Computed values

crystal; space group; system; functional; remark; result; measured
Ba2AlTaO6; Fm-3m; starting from the Fm-3m structure; PBEsol; -; "ν_VRH 0.252; speed of sound (longitudinal, polycrystalline) 6.406 km/s; shear sound speed (polycrystalline) 3.691 km/s; θD from elastic constants 525.6 K"; -
ZrVS4; P-6m2; -; HSE03; doubtful; magnetization M 0.18 μB per atom; -
NbCrPb; P-62m; -; PBE; -; "electronic DOS in a window of about ±0.2 eV centered on the Fermi energy 0.823 states/eV per atom; spin polarisation near the Fermi level -13.70 %; maximum spin magnetic moment on a single atom 2.338 μ_B"; -
Au2CdSiSe4; I-4; -; PBEsol; doubtful; electronic DOS in a window of about ±0.2 eV centered on the Fermi energy 0.017 states/eV per atom; -
cubic ZnS; -; (001) biaxial strain, ε = +2%; PBE0@PBE; -; calculated band-gap energy 4.10 eV; unstrained ZnS (zincblende, F-43m): band gap = 3.66 eV (300 K)
Cu2ScAlO4; P-3m1; -; SevenNet-0 (machine-learned potential); -; lowest optical phonon frequency at Γ (imaginary shown as negative) 58.61 1/cm; -
InGa2PAs2; P3m1; -; HSE06; -; calculated band-gap energy 0.56 eV; -
BaSrTi2O6; P4mm; uniaxial [100] strain of -1.2%; PBE0; -; calculated lowest direct bandgap 4.612 eV; BaSrTi2O6 (alloy, Pm-3m): smallest direct gap = 3.96 eV (film, optical transmittance)